Computed values

crystal, symmetry, system, theory, remark, result, observed
Ga2HfY2, -, "thin (100)-oriented layer, about 14 Å thick (on the ordered crystal's own axes), with Al for the outermost Ga", HSE03, -, work function φ 3.35 eV, -
Ba3Cu4P4, P-3m1, "substitutional arsenic impurity at the phosphorus site (AsP) (3-fold site), 1 in 12", r2SCAN+SOC, -, N(E) within ~0.4 eV of E_F 0.407 states/eV per atom, -
CaMn2NP, -, "thin (100)-oriented layer, about 7 Å thick (on the ordered crystal's own axes)", HSE12s, -, theoretical E_gap 0.00 eV, -
Ba3Ga2Zn4, C2/m, -, r²SCAN, -, N(E) within ~0.4 eV of E_F 0.804 states/eV per atom, -
N5TaW4, P-6m2, "neutral tungsten vacancy defect (VW) (site 1 of 2), 40-atom cell", HSE, -, N(E) within ~0.4 eV of E_F 0.259 states/eV per atom, -
ZnTiO3 (zinc metatitanate), P-1, -, GGA-PBEsol, -, V/N 14.1 A^3/atom, -
Al2Cu3Zn, Imma, "(0 0 1) surface, 6.3 Å film", HSE, doubtful: it includes the strain energy of another functional's geometry, surface energy σ 1.01 J/m², -
Cs4HgP2, R-3m, "(11-20) surface, 12.2 Å film", HSE, -, surface energy σ 0.20 J/m², -
KLiNaNiO2, I-4m2, -, PBEsol+SOC, -, theoretical E_gap 0.00 eV, -
BaZrO3 (barium zirconium oxide), R-3c, "(11-20) surface, 11.8 Å film", HISS, -, theoretical E_g (direct) 5.902 eV, "bulk BaZrO3 (cubic perovskite, Pm-3m): smallest direct gap = 4.86 eV (UV-visible transmittance)"
Ta2RuAl3, P63/mmc, "(10-10) surface, 8.8 Å film", HSEsol+SOC, -, work function φ 4.16 eV, -
MgCrGaS4, Imma, "As substituting for S (next to 1 Cr, 2 Ga and 1 Mg), 1 in 16", r²SCAN, -, substitution energy E_sub 2.56 eV, -
VW7, P4/mmm, "neutral W vacancy (site 2 of 4), 32-atom cell, V-rich", GGA-PBEsol, -, defect formation enthalpy ΔH_f 4.12 eV, -
Sc4Pd2Al, R-3m, "neutral Pd vacancy, 28-atom cell", WC, -, N(E) within ~0.4 eV of E_F 0.978 states/eV per atom, -
Au2Te2Y7, Imm2, -, r²SCAN, -, cell parameter a 4.064 Å; cell parameter along the b axis 15.62 Å; lattice parameter c 9.777 Å, -
Mo2S8WZr, P-6m2, "neutral sulfur vacancy defect (VS) (site 4 of 4), 36-atom cell, from the pure elements", rVV10, -, defect formation enthalpy ΔH_f 2.45 eV, -